- WNb$_{2}$TaO$_{8}$ [P$\bar{1}$, #2], -3% uniaxial strain along [010]: PBEsol average volume per atom 11.3 A^3/atom
- Sb2AsPO10 [C2], -2.25% uniaxial strain along [001], other dimensions held: PBE average distance from each atom to its closest neighbor 1.717 angstrom, shortest P nearest-neighbour distance 1.552 angstrom, maximum distance from P to its first-shell neighbors 1.558 angstrom
- NaLi2CuTiSe4 [P-42m]: PBEsol calculated lowest direct band-gap energy E$_{dir}$ 1.812 eV
- GeTi$_{3}$C$_{3}$Sn [Pmmm, #47]: r2SCAN crystal density 6.017 g/cm³, average distance from each atom to its closest neighbor 2.267 angstrom, lattice parameter along the a axis 3.307 angstrom, cell length b 3.313 angstrom, lattice parameter c 9.343 angstrom, average Ti-site bond length (first coordination sphere) 2.307 angstrom
- potassium aluminium tetrafluoride [Cmmm, #65]: PBEsol formation energy -3.28 eV atom⁻¹
- InGaS2 [P63mc]: GW (G0W0 from PBE) calculated band gap 1.87 eV
- Pt$_{2}$WTe$_{6}$ [C2/m, #12]: PBEsol formation energy -0.13 eV atom⁻¹
- GaAl2BAs4 [Cm], +2.4% uniaxial strain along [100], other dimensions held: r2SCAN average distance from each atom to its closest neighbor 2.299 angstrom, shortest As nearest-neighbour distance 2.172 angstrom, maximum distance from As to its first-shell neighbors 2.520 angstrom
- HfTiO4 [I-4m2], +1.5% biaxial strain in the (110) plane, other dimensions held: SCAN CBM effective mass 0.86 mₑ
- GaTlSSe, freestanding sheet: CHGNet 0.3.0 (machine-learned potential) (remark: without LO-TO splitting) highest Γ-point phonon frequency 244 cm-1
- CdSr$_{3}$F$_{8}$ [Pm$\bar{3}$m, #221]: PET-MAD-S 1.6 (machine-learned potential) isotropic aggregate V$_{P}$ 5.089 km s⁻¹, transverse elastic wave velocity in the polycrystal 2.579 km s⁻¹, Debye temperature from elastic constants 346.3 K
- theta-aluminum(III) oxide: r2SCAN+rVV10 (remark: without LO-TO splitting) highest Γ-point phonon frequency 848 cm-1; vs measured: Al2O3 (corundum, R-3c): highest zone-centre phonon = 751 cm⁻¹ (ceramic, Raman backscattering)
- Na5Sr2Bi3 [I4/mmm]: PET-OMat-S (machine-learned potential) Voigt–Reuss–Hill shear modulus 9.80 GPa, Young's modulus (Voigt–Reuss–Hill average) 24.77 GPa, elastic constant C$_{11}$ 31.01 GPa, elastic constant C$_{12}$ 12.83 GPa, elastic constant C$_{13}$ 11.50 GPa, elastic constant C$_{33}$ 24.68 GPa
- BiCuTeSe [Pmc2$_{1}$, #26], +3% biaxial strain in the (100) plane, other dimensions held: PBE (remark: doubtful) mean density of states in a window of roughly ±0.2 eV centred on E$_{F}$ 0.072 states/eV per atom
- Hf$_{3}$SiO$_{8}$ [Cmmm, #65], Pmmm order: SevenNet-0 (machine-learned potential) energy relative to the ordered Immm structure -6.390 meV per atom
- Sn$_{5}$Si$_{3}$ [P3m1, #156]: PBE (remark: doubtful: it includes the strain energy of another functional's geometry) formation energy 0.20 eV atom⁻¹